DFT results

[r2SCAN] (0001)-oriented dihafnium selenide surface [P63/mmc], 12.2 Å thick film: specific surface energy = 2.65 J/m^2
[r²SCAN-L] hexagonal Nb5Ge3, neutral Nb vacancy (VNb) (8-fold site), germanium-rich, 32 atoms/cell (remark: doubtful: it includes the strain energy of another functional's geometry): E_f = 0.51 eV
[SCAN+rVV10] CdAg11Al20 [I-4m2]: electronic density of states near the Fermi level (within about 0.4 eV) = 0.360 states/eV per atom
[HSE06] (010)-oriented Pb3Zn2S2Te3 surface [Cm], 8.2 Å thick film: electron affinity χ = 3.67 eV
[r2SCAN] Ti2Sn [P63/mmc], Au substituting for Sn (AuSn), substitution level 1/12 (remark: doubtful): substitution energy E_sub = 0.39 eV
[r²SCAN+rVV10] ZrVNi [Amm2], neutral vanadium-on-Ni antisite (next to 2 Ni, 4 V and 6 Zr), simulation box of 36 atoms: electronic density of states near the Fermi level (within about 0.4 eV) = 1.105 states/eV per atom
[r2SCAN] BaAg2F8 [I422], neutral Ag vacancy (VAg), simulation box of 33 atoms: total spin moment ms of the cell = 3 Bohr magnetons, largest local spin magnetic moment μ_spin = 0.726 Bohr magnetons
[LDA] Hf2AuSi2 [P4/mbm]: electronic density of states near the Fermi level (within about 0.4 eV) = 0.395 states/eV per atom
[r²SCAN+D3(BJ)-ATM] kesterite-type CZGS, Pd substituting for Ge (PdGe), substitution level 1/4: theoretical largest gap near EF = 0.447 eV, theoretical occupied-unoccupied gap = 0.000 eV; vs expt.: undoped Cu2ZnGeS4 (I-4): band gap = 2.25 eV (single crystal, spectroscopic ellipsometry at room temperature)
[PBEsol] La5PSe4 [I4/mmm], neutral P self-interstitial (P_i), 30-atom cell, μi = μi(pure element): E_f = 1.49 eV
[PBEsol] In5AlAs3Sb3 [Amm2], S substituting for As (SAs) (next to 6 In), substitution level 1/12: electronic density of states near the Fermi level (within about 0.4 eV) = 0.370 states/eV per atom
[r²SCAN+D3(BJ)] VSn2PtS8 [Cm], freestanding sheet, 1 ML: net spin moment = 0.08 Bohr magnetons per atom
[r²SCAN+D3(BJ)] Bi3SbS2Se2Te2 [Cm]: formation enthalpy = -0.37 eV/atom
[PET-MAD-S 1.6 (machine-learned potential)] (100)-oriented TiSbTe surface [Immm], 11.1 Å thick film: specific surface energy = 0.97 J/m^2
[r2SCAN] PdAuBi6 [R-3]: electronic density of states near the Fermi level (within about 0.2 eV) = 0.510 states/eV per atom
[r²SCAN+SOC] MgScRhIn3 [Pmma], Hf substituting for Sc, 1 in 4: electronic density of states near the Fermi level (within about 0.4 eV) = 0.312 states/eV per atom